DFT results

Task: estimate the GW (G₀W₀@r2SCAN) result for PtN2 (space group Pa-3) (+0.8% biaxial strain in the (001) plane).
Answer: calculated lowest direct bandgap 2.230 eV

Task: estimate the PET-OMat-S (machine-learned potential) result for Ir3Ga2B (space group Pmm2).
Answer: incompressibility 225 GPa

Q: What does HSE06 give for Ag$_{2}$Lu$_{2}$Ba$_{2}$SeS$_{5}$ (space group Cm)?
A: The calculated lowest direct bandgap is 2.022 eV.

Q: What does PET-OMat-S (machine-learned potential) give for GaMoTa (space group I4mm)?
A: The elastic stiffness constant C$_{44}$ is 88.59 GPa, the Hill-averaged Poisson ratio is 0.289, the polycrystalline longitudinal sound velocity is 5.070 km/s, the transverse elastic wave velocity in the polycrystal is 2.762 km/s and the Debye temperature from elastic constants is 360.6 K.

Task: estimate the HSE06 result for Cu$_{2}$RuNb (space group P4/mmm).
Answer: volume 13.7 Å³ per atom

Q: What does PBEsol give for Hg$_{3}$BeTeS$_{3}$ (space group R3m)?
A: The volume is 24.1 Å³ per atom.

Q: What does r2SCAN-L give for MgS (space group R3m)?
A: The calculated bandgap is 3.97 eV.

Task: estimate the PBEsol result for Ga$_{2}$Te$_{3}$ (space group Cc).
Answer: volume 30.6 Å³ per atom

Task: estimate the PBEsol result for LaIr3Zn2 (space group P6/mmm).
Answer: N(E) within ~0.2 eV of E$_{F}$ 0.830 states/eV per atom, Voigt–Reuss–Hill shear modulus 76.23 GPa, E$_{VRH}$ 200.9 GPa, elastic stiffness constant C$_{11}$ 282.0 GPa, elastic stiffness constant C$_{12}$ 148.0 GPa and elastic stiffness constant C$_{13}$ 117.6 GPa

When CdGeAs2 (I-42d) is measured, the band gap is 0.57 eV.
Task: estimate the PBEsol0 result for chalcopyrite CdGeAs$_{2}$ (space group I$\bar{4}$2d).
Answer: calculated bandgap 1.18 eV

Task: estimate the vdW-DF2 result for RuSrTeO$_{6}$ (space group P312) (under 10 GPa).
Answer: magnetic moment 0.22 μ_B/atom

Task: estimate the HSE06 result for AlZn$_{3}$Ni$_{4}$ (space group I4/mmm).
Answer: N(E) within ~0.2 eV of E$_{F}$ 0.272 states/eV per atom

Task: estimate the PBEsol result for NiZnAs (space group F-43m).
Answer: wavenumber of the lowest-lying optical phonon at the Brillouin zone centre (negative if imaginary) 159.2 cm⁻¹, λ 0.467 and electronic mean free path ℓ at 300 K 7.734 nm

Task: estimate the PBEsol+D3(BJ) result for SnMg$_{2}$O$_{4}$ (space group Cmc2$_{1}$) (under 5 GPa).
Answer: volume 10.3 Å³ per atom

Task: estimate the PBEsol result for Au$_{2}$MgSr (space group P4/mmm) (same cell size and shape as CaMgAu$_{2}$).
Answer: ρλ along the c-axis 9.669 10⁻¹⁶ Ω m²

Task: estimate the PET-OMat-S (machine-learned potential) result for Cr$_{2}$SrC$_{2}$ (space group I4/mmm).
Answer: volume 14.2 Å³ per atom

Task: estimate the r²SCAN result for Au$_{2}$CuAsSe$_{4}$ (space group I$\bar{4}$2m).
Answer: N(E) within ~0.4 eV of E$_{F}$ 0.468 states/eV per atom and largest normal-mode wavenumber at the simulation cell's Brillouin-zone center 206.6 cm⁻¹

Q: What does mBEEF give for ZrSi$_{3}$CGe$_{3}$ (space group Pmm2)?
A: The formation enthalpy is 0.06 eV atom⁻¹.

Q: What does PBEsol give for CsRbPbBrI3 (space group Imm2)?
A: The average high-frequency dielectric constant is 4.282 and the polarization-averaged long-wavelength refractive index is 2.069.

Q: What does HSE06 give for Cd$_{5}$SnSe$_{5}$Te (space group P3m1)?
A: The calculated bandgap is 0.00 eV.

Task: estimate the OFR2 result for MgAu6In (space group P-6m2).
Answer: calculated bandgap 0.00 eV

Q: What does PBEsol give for IrNaSSe (space group R3m)?
A: The calculated bandgap is 0.65 eV.

Q: What does optB86b-vdW give for NiV$_{5}$ (space group P2/m) (+1% biaxial strain parallel to (001))?
A: The N(E) within ~0.2 eV of E$_{F}$ is 1.264 states/eV per atom.

Q: What does PBEsol give for Mg$_{2}$Si$_{2}$PSb$_{2}$As (space group C2)?
A: The polycrystalline longitudinal sound velocity is 4.802 km/s, the transverse elastic wave velocity in the polycrystal is 2.502 km/s and the Debye temperature from elastic constants is 283.0 K.

Q: What does BLYP give for CaLa2Cu (space group R-3m)?
A: The N(E) within ~0.2 eV of E$_{F}$ is 1.452 states/eV per atom and the mean Fermi speed is 2.016 10⁵ m/s.

Q: What does r2SCAN+D3(BJ) give for Ba2Sr3CaO6 (space group C2/m)?
A: The volume is 17.7 Å³ per atom.

Task: estimate the PBEsol result for VAs$_{2}$ (space group C2/m).
Answer: Voigt–Reuss–Hill shear modulus 103.6 GPa, E$_{VRH}$ 247.5 GPa, Hill-averaged Poisson ratio 0.195, polycrystalline longitudinal sound velocity 6.197 km/s, transverse elastic wave velocity in the polycrystal 3.815 km/s and Debye temperature from elastic constants 501.3 K

Task: estimate the r²SCAN result for BiCoMgK$_{3}$O$_{6}$ (space group C2).
Answer: volume 13.6 Å³ per atom

Q: What does r²SCAN give for CoMnRhTi$_{3}$ (space group I4/mmm)?
A: The magnetic moment is 0.16 μ_B/atom.

Task: estimate the HSE06+D3(BJ) result for InYSe$_{3}$ (space group R3m).
Answer: calculated bandgap 1.56 eV

In the lab, unstrained BP (zinc blende, F-43m) shows a highest zone-centre phonon of 794 cm⁻¹ (300 K, Raman scattering).
Task: estimate the LDA result for BP (space group P$\bar{6}$m2) (-3% [1$\bar{1}$00] uniaxial strain) (remark: without LO-TO splitting).
Answer: highest-frequency Γ mode without LO–TO splitting 1036 cm⁻¹

Task: estimate the WC result for CuInSn (space group R-3m) (remark: doubtful: it includes the strain energy of another functional's geometry).
Answer: formation enthalpy -0.03 eV atom⁻¹